formula; symmetry; case; measured; theory; remark; result
Mo5Ge3; I4/mcm; arsenic substitutional on germanium (As_Ge) (next to 2 Ge and 8 Mo), 16.7% As-doped; -; PBE; -; electronic density of states near the Fermi level (within about 0.4 eV) 0.738 states/eV per atom
Cu3Au-type PtNi3; -; -; -; PBE; -; "electronic density of states near the Fermi level (within about 0.4 eV) 1.517 states/eV per atom; spin polarization P close to the Fermi level -55.03 %; maximum local spin moment 0.726 μB"
Sc3InN4; I4/mmm; neutral In-on-Sc antisite (site 2 of 2), 32-atom cell; -; PBEsol; -; "average outward movement of the atoms coordinating the defect site 0.050 angstrom; largest displacement of a host atom 0.081 angstrom"
TiSi; Cmmm; (100) surface, 10.9 Å film; -; LDA; doubtful: it includes the strain energy of another functional's geometry; surface energy 1.99 J/m^2
MnNbC2 (10-10); P6_3/mmc; 9.8-Å-thick slab; -; r2SCAN; doubtful: it includes the strain energy of another functional's geometry; surface energy 1.72 J/m^2
beta-PbO; Pbcm; 2D sheet, 2L; bulk PbO (Pbcm): band gap = 2.7 eV (at an unstated temperature); GLLB-SC; -; computed band gap 4.34 eV
CuGaTe2 (11-20); R-3m; 4.0-Å-thick slab; -; PBE; -; electron affinity 3.85 eV
zinc-blende CdS (1 1 0); F-43m; 4.2-Å-thick slab; CdS (P63mc): electron affinity = 4.8 eV (single crystal, photoemission); HSE06@PBE; -; electron affinity 3.71 eV
4H-Ge (10-10); -; H-capped slab of thickness 13.9 Å; -; HSE06; -; computed band gap 1.24 eV
ordered Mg0.6Zn0.4O (1 0 0); C2/m; 8.7-Å-thick slab; -; rigid-ion Morse (force field); -; surface energy 2.77 J/m^2
ordered Ga0.5Al0.5N; P3m1; neutral vacancy on the gallium sublattice (V_Ga), 36-atom supercell, elemental reference states; -; PBEsol; -; E_form 7.80 eV
ordered Cd0.25Zn0.75O; Cm; -; -; PBE; -; "lattice parameter a 12.36 angstrom; lattice parameter b 3.352 angstrom; c lattice constant 11.73 angstrom"
ordered Hf0.5Ti0.5Si (1 1 0); Pmc2_1; 9.0-Å-thick slab; -; PBEsol; -; computed band gap 0.00 eV
ordered Ga0.25Al0.75N; Pm; magnesium substitutional on aluminum (Mg_Al) (site 1 of 3), site fraction 1/12; -; r2SCAN; -; "lattice parameter a 5.043 angstrom; lattice parameter b 3.138 angstrom; c lattice constant 5.458 angstrom; average of the 4 shortest interatomic distances from the doping site 2.042 angstrom; ΔV/V (per-atom volumes) 1.413 %"
SrRuO3; Pnma; (001) surface, 5.5 Å film; -; r2SCAN; -; electronic density of states near the Fermi level (within about 0.2 eV) 0.841 states/eV per atom
HfWSn2Si4O16; P-4m2; -; -; PBEsol; -; mean atomic volume 10.8 Å³/atom